DFT results

Ti2ZrHfGe4Si4 (C222, No. 21) by r2SCAN → density 6.628 g/cm³, mean distance to the nearest neighbour 2.628 Å, lattice constant a 8.647 Å, lattice constant b 8.848 Å, lattice constant c 5.032 Å, mean distance from Zr to its 10 nearest neighbours 2.810 Å
CuPt-ordered InGaSb2 (R3m), (11-20) surface, 4.5 Å film by PBEsol → ionization potential 4.85 eV
α-SnSe (Pnma, No. 62), two-dimensional crystal, thickness of 2 layers by rev-vdW-DF2 → calculated smallest direct gap 0.977 eV [measured: bulk SnSe (orthorhombic (GeS-type, Pnma)): smallest direct gap 1.07 eV (single crystal, 20 K, photoreflectance)]
InN (F-43m, No. 216) by HSE06 → calculated band gap 0.53 eV [measured: band gap 0.61 eV (zincblende, direct)]
ZrWTe8 (P422), (100) surface, 6.5 Å film by PBEsol → mean distance to the nearest neighbour 2.824 Å, distance between the film's outermost nuclei 4.343 Å, shortest distance between two atoms 2.796 Å
SnPdTh (F-43m, No. 216), Zr_Th, substitution level 1/8 by r2SCAN → lattice constant a 6.731 Å, mean distance from the doped site to its 4 nearest neighbours 2.803 Å, change in volume per atom -2.139 %
PdCoFe2 (110) surface (P4/mmm, No. 123), thickness t = 7.8 Å by PBE → density of states within about 0.2 eV of the Fermi level 0.862 states/eV per atom, spin polarisation near the Fermi level -60.67 %, largest spin moment on one atom 2.985 μB
MgZn2O3 (P3m1) by SevenNet-0 (machine-learned potential) → volume 12.4 Å³ per atom
Mo2WNbS8 (P1, No. 1), P_S (site 5 of 8), substitution level 1/24 by r²SCAN+D3(BJ) (remark: doubtful) → density of states within about 0.4 eV of the Fermi level 0.276 states/eV per atom
RuV2WO10 (Pmn21) by r2SCAN → lattice constant a 5.471 Å, lattice constant b 11.64 Å, lattice constant c 6.788 Å, density 4.202 g/cm³, mean distance to the nearest neighbour 1.752 Å, mean distance from Ru to its 4 nearest neighbours 1.797 Å
LaNi2Ge2 (I4/mmm), (100) surface, 4.2 Å film by PBEsol → density of states within about 0.2 eV of the Fermi level 0.852 states/eV per atom
In2Bi2As3Br3, neutral V_Br (site 3 of 3) in a sheet, 20 atoms/cell by rVV10 → height between the outermost atoms 8.357 Å, mean outward shift of the defect site's first shell of neighbours -1.107 Å, largest shift of a host atom 1.573 Å
FeB-type TiSi (100) surface, thickness t = 16.3 Å by PBE → mean distance to the nearest neighbour 2.475 Å, distance between the film's outermost nuclei 14.72 Å, shortest distance between two atoms 2.385 Å
CuAgCo2 (010) surface (Cm, No. 8), thickness t = 6.5 Å by PBEsol → surface energy 1.87 J/m²
In2Ag3 (R-3m, No. 166) by PET-MAD-S 1.6 (machine-learned potential) → elastic constant C11 81.15 GPa, elastic constant C12 64.02 GPa, elastic constant C13 43.50 GPa, elastic constant C33 108.2 GPa, elastic constant C44 5.16 GPa, highest zone-centre vibration of the computed cell 140.9 cm⁻¹
PtFe, (110)-oriented film, ~8 Å thick by PBEsol → lattice constant a 3.720 Å, lattice constant b 3.795 Å, mean distance to the nearest neighbour 2.614 Å, height between the outermost atoms 5.648 Å
ScLuSiGeO7 (P1, No. 1) by PBEsol → mean distance from Ge to its 4 nearest neighbours 1.751 Å
wurtzite CdTe (P63mc), (10-10) surface, 7.9 Å film by LDA → calculated smallest direct gap 1.281 eV [measured: CdTe (P63mc): band gap 1.47 eV (film, UV-Vis absorption)]
MnFeNi2 (Pmmm), (110) surface, 4.0 Å film by LDA (remark: not the ground state) → calculated band gap 0.00 eV
orthorhombic SnCd2O4, Al_Cd, substitution level 1/8 by PBEsol → lattice constant a 5.506 Å, lattice constant b 9.941 Å, lattice constant c 3.204 Å, mean distance from the doped site to its 6 nearest neighbours 2.046 Å, change in volume per atom -1.697 %
AlZnSc2 (110) surface (Fm-3m, No. 225), thickness t = 9.4 Å by BLYP → work function 2.85 eV
PbSiGe2 (P-4m2, No. 115), Ga_Pb, Ga doping level: 25% by PBE → density of states within about 0.4 eV of the Fermi level 0.215 states/eV per atom
ordered Ge0.5Si0.5O2 (010) surface (Cmmm, No. 65), thickness t = 12.3 Å by PBEsol → ionization potential 7.82 eV
Au3NbSe3S (R3m) by PBE (remark: doubtful) → static dielectric constant 8.8